Simulation summary

[MEAM (force field)] 27R-silicon carbide: mean atomic volume = 10.4 Å3/atom; vs expt.: volume 10.34 Å³/atom (27-layer polytype, diffraction)
[LDA+SOC] Sc₃CoAu₂ (P4/mmm, tetragonal), in the Sc₃CoPd₂ lattice: density of electronic states g(E) within roughly 0.2 eV on either side of the Fermi level = 0.727 states/eV per atom
[PET-MAD-S 1.6 (machine-learned potential)] In4NAs2P (P3m1): bulk elastic modulus = 69 GPa
[DFT (r2SCAN)] LaYBi₂O₄Se₂ (Amm2, orthorhombic): electron effective mass m* = 0.27 m_e
[DFT (r2SCAN)] InGa₂P₂As (Cm, monoclinic): mean atomic volume = 22.8 Å3/atom
[hybrid DFT (HSE06)] ordered Mg₀.₂₅Cd₀.₇₅S (I4̄2m, tetragonal): calculated VBM–CBM gap = 2.69 eV
[hybrid DFT (HSE06)] AlB2-type vanadium diboride, [0001] axis strained by +3%, remaining dimensions unchanged: calculated VBM–CBM gap = 0.00 eV; vs expt.: unstrained VB2 (P6/mmm): band gap 0 eV (a metal, no gap)
[DFT-LDA] TaWRu4Ir2 (C2/m): formation energy = -0.28 eV/atom
[hybrid DFT (HSE06)] CaScSe2 (P4/mmm), on the lattice of CaYSe2: density of electronic states g(E) within roughly 0.2 eV on either side of the Fermi level = 0.304 states/eV per atom, mean Fermi velocity ⟨v_F⟩ = 7.879 10⁵ m/s
[DFT-LDA] beta-TiBr3 (P63/mcm), at 2 GPa (remark: doubtful: the average over energy may be far from the value at the Fermi level itself, and can even change the other way): density of electronic states g(E) within roughly 0.2 eV on either side of the Fermi level = 0.966 states/eV per atom
[HISS] MoAs2 (C2/m), +4.5% shear strain between [001] and [010]: calculated VBM–CBM gap = 0.00 eV; vs expt.: unstrained MoAs2 (C2/m): band gap 0 eV (a metal, no gap)
[r2SCAN+rVV10] B-type scandium oxide (C2/m, monoclinic), under uniaxial strain of -0.75% in the [001] direction: mean atomic volume = 11.0 Å3/atom; vs expt.: unstrained Sc2O3 (Ia-3): volume 11.92 Å³/atom (diffraction)
[hybrid DFT (HSE06)] Ti₄NO (P2/m, monoclinic): bulk elastic modulus = 212 GPa
[MS-PBEl] HfPdNiCu (Pmmm): mean atomic volume = 14.1 Å3/atom
[PET-MAD-S 1.6 (machine-learned potential)] Ca₃NSb (P6₃/mmc, hexagonal) (remark: without LO-TO splitting): highest optical phonon frequency at Γ = 622 cm⁻¹
[BEEF-vdW] SrPdAu₄ (Amm2, orthorhombic): mean atomic volume = 22.0 Å3/atom
[DFT (PBEsol)] ordered Cd₀.₇₅Hg₀.₂₅Se (I4̄2m, tetragonal) (remark: without LO-TO splitting): highest optical phonon frequency at Γ = 190 cm⁻¹
[DFT (r2SCAN)] BeCu₂GeSe₂S₂ (C2, monoclinic): crystal density = 4.795 g cm⁻³, mean nearest-neighbour distance = 2.221 Å, a = 12.12 Å, b lattice parameter = 5.215 Å, length of lattice vector c = 5.227 Å, β (conventional cell) = 115.4 deg
[hybrid DFT (HSE06)] HfTiN₂S (I4mm, tetragonal), (001) biaxial strain, ε = -0.5%: calculated direct band gap = 1.738 eV
[DFT (r2SCAN)] Mg₃Rh₂Au (Cmmm, orthorhombic), in the Mg₃Rh₂Ni lattice: mean nearest-neighbour distance = 2.624 Å, average nearest-neighbor distance at the 8-coordinate Au site = 2.695 Å
[DFT (PBEsol)] BaPtInSn₂ (Imm2, orthorhombic), (001) biaxial strain, ε = +1.6%: lowest ω_opt(Γ) (< 0 if imaginary) = 46.49 cm⁻¹
[DFT (PBEsol)] AgCuCdSnSeS₃ (P1, triclinic), (010) biaxial strain, ε = -1.5%: mean atomic volume = 22.7 Å3/atom
[DFT-LDA] Ca₂N₂S (C2/c, monoclinic), under uniaxial strain of +0.8% in the [010] direction: density of electronic states g(E) within roughly 0.2 eV on either side of the Fermi level = 0.515 states/eV per atom
[DFT-LDA] Ca₄PBiCl₂ (P2/m, monoclinic): mean atomic volume = 26.1 Å3/atom
[DFT-LDA] Mg₂CdSc₆Hg₃ (Cmmm, orthorhombic), in the Mg₂CdSc₆Zn₃ lattice: calculated VBM–CBM gap = 0.00 eV
[DFT (r2SCAN)] BaSrAu₄Ag₂Zn₄ (C2/m, monoclinic): Sr–neighbour distance averaged over the 14 closest atoms = 3.492 Å, Ba–neighbour distance averaged over the 14 closest atoms = 3.514 Å
[DFT (PBEsol)] BaCa₈AsP₅ (P1, triclinic): P–neighbour distance averaged over the 7 closest atoms = 3.002 Å
[PBEsol+SOC] In₃Al₃Sb₂As₄ (P3m1, trigonal), at 3 gigapascals (remark: doubtful: the gap is so narrow that the bands may be crossed or inverted): calculated direct band gap = 0.091 eV
[hybrid DFT (HSE06)] ZrW2MoSi8 (Pmmm): mean atomic volume = 14.0 Å3/atom
[PET-OMAD-S (machine-learned potential)] Mo₂Ge (P3̄1m, trigonal): mean atomic volume = 18.2 Å3/atom
[PET-OMAD-S (machine-learned potential)] Nb₄Mo (I4/m, tetragonal) (remark: without LO-TO splitting): highest optical phonon frequency at Γ = 212 cm⁻¹
[DFT-LDA] Mg₂Cd₄TeSSe₄ (C2/m, monoclinic) (remark: doubtful: it includes the strain energy of another functional's geometry): ΔE_mix vs. Immm MgCd₂SSe₂ and Immm MgCd₂TeSe₂ = 2.667 meV atom⁻¹